First-principles data

Q: What does LAK give for GeMoCSn (space group R3m)?
A: The theoretical Eg is 0.00 eV.

Q: What does DFT-LDA give for Sn2OH2 (space group C2/m) ((010) in-plane biaxial strain of +1.5%)?
A: The theoretical Eg is 0.19 eV.

Q: What does PBE0@PBE give for GeSi3O8 (space group Cmmm)?
A: The theoretical Eg is 6.70 eV.

Task: estimate the WC result for Cd2ZnS2Se (space group P3m1).
Answer: theoretical Eg 0.46 eV

As measured, ZrTiO4 (alloy, Pbcn) has a band gap of 3.65 eV (diffuse reflectance at room temperature).
Task: estimate the GW (G₀W₀@PBEsol) result for ZrTiO4 (zirconium titanate) (space group P-4m2).
Answer: theoretical Eg 3.97 eV

Task: estimate the HSE06+D3(BJ) result for KScHf2O6 (space group Amm2).
Answer: theoretical Eg 5.22 eV

Q: What does HSE06@PBE give for Sr3BAsO3 (space group P63/mmc) (at the lattice parameters of Ba3BAsO3)?
A: The theoretical Eg is 1.95 eV.

Q: What does r2SCAN+D3(BJ) give for Zr2Sn2S5Se3 (space group Pm) (remark: doubtful: the gap is so narrow that the bands may be crossed or inverted)?
A: The theoretical Eg is 0.04 eV.

In the lab, SiO2 (phase not stated) shows a band gap of 8.95 eV.
Task: estimate the HSE result for beta-tridymite silica.
Answer: theoretical Eg 7.11 eV

Task: estimate the HSE06@PBE result for Zn2SSe (space group P3m1).
Answer: theoretical Eg 2.42 eV

Experimentally, unstrained Ag2S (monoclinic, P21/c) has a band gap of 1.0 eV.
Task: estimate the GGA-PBE result for Ag2S (silver sulphide) (space group Cmcm) ((001) in-plane biaxial strain of -1.6%).
Answer: theoretical Eg 1.13 eV

Task: estimate the PBE+rVV10L result for Cd2HgS3 (space group Imm2).
Answer: theoretical Eg 0.52 eV

Task: estimate the GGA-PBEsol result for TaNbAl6 (space group Cmmm).
Answer: theoretical Eg 0.00 eV

Task: estimate the GGA-PBE result for PbSnSSe (space group R3m) (at 1 GPa).
Answer: theoretical Eg 0.00 eV

Task: estimate the GFN1-xTB (tight binding) result for SnSi3C4 (space group P3m1).
Answer: theoretical Eg 1.83 eV

As measured, unstrained Cu2O (Pn-3m) has a band gap of 2.2 eV (0 K).
Task: estimate the GW (G₀W₀@PBE) result for Cu2O (space group Pn-3m) (-1.5% uniaxial strain along [111]) (remark: doubtful: the result may have an error that comes from the set-up or the analysis).
Answer: theoretical Eg 1.06 eV

Q: What does MS2 give for Si5GeN8 (space group Pm)?
A: The theoretical Eg is 4.32 eV.

Q: What does DFT-LDA give for Ti4W3IrSi8 (space group Pm) (at 12 GPa)?
A: The theoretical Eg is 0.00 eV.

Q: What does GGA-PBE give for BeY3PS4 (space group P-43m) (at the lattice parameters of BeSc3PS4)?
A: The theoretical Eg is 1.67 eV.

Q: What does HSE give for PbCaZrTiO6 (space group F-43m)?
A: The theoretical Eg is 4.01 eV.

As measured, Al0.5In0.5N (alloy, wurtzite, P63mc) has an optical gap of 2.56 eV (film, sputtered on sapphire, degenerate n-type 10^20-10^21 cm-3, Burstein-Moss shifted).
Q: What does GGA-PBE give for InAlN2 (space group Cm)?
A: The theoretical Eg is 1.11 eV.

In the lab, CdZnSe2 (alloy, F-43m) shows a band gap of 2.1 eV (experimental value quoted from Adachi's 2009 compilation).
Q: What does GGA-PBE give for CdZnSe2 (space group R3m)?
A: The theoretical Eg is 0.62 eV.

Q: What does GFN1-xTB (tight binding) give for AlB4N5 (space group R3m)?
A: The theoretical Eg is 1.05 eV.

Q: What does PBE+D3(BJ) give for SnSiSb2 (space group R3m)?
A: The theoretical Eg is 0.00 eV.

Q: What does DFT-LDA give for TiMoSTe3 (space group P3m1) (remark: doubtful: the gap is so narrow that the bands may be crossed or inverted)?
A: The theoretical Eg is 0.07 eV.

Experiment gives unstrained ZnO (P63mc) a band gap of 3.4 eV (0 K).
Q: What does HSE06@PBE give for zincite (zinc oxide) (+1% axial strain along [0001] at fixed cross-section)?
A: The theoretical Eg is 2.41 eV.

Task: estimate the GW (G₀W₀@PBE) result for TiRuTe (space group F-43m) (+4.5% biaxial strain in the (111) plane).
Answer: theoretical Eg 0.72 eV

Experimentally, unstrained BN (hexagonal, P63/mmc) has a band gap of 6.4 eV (approximate).
Q: What does GW (G₀W₀@PBE) give for hexagonal boron nitride ((0001) in-plane biaxial strain of +1.5%)?
A: The theoretical Eg is 4.92 eV.

As measured, unstrained ZnS (β, zincblende, F-43m) has a band gap of 3.84 eV.
Task: estimate the revPBE result for zinc blende ZnS ((111) in-plane biaxial strain of +0.5%).
Answer: theoretical Eg 2.29 eV

Experimentally, unstrained InN (P63mc) has a band gap of 0.7 eV (photoluminescence).
Task: estimate the GGA-PBEsol result for wurtzite InN (space group P63mc) (-2.4% biaxial strain in the (11-20) plane).
Answer: theoretical Eg 0.00 eV

Q: What does HSE06@PBE give for a two-dimensional (2D) nanosheet of Al2SeS?
A: The theoretical Eg is 2.82 eV.

Task: estimate the LAK result for HfSnSe4 (space group P-3m1).
Answer: theoretical Eg 0.80 eV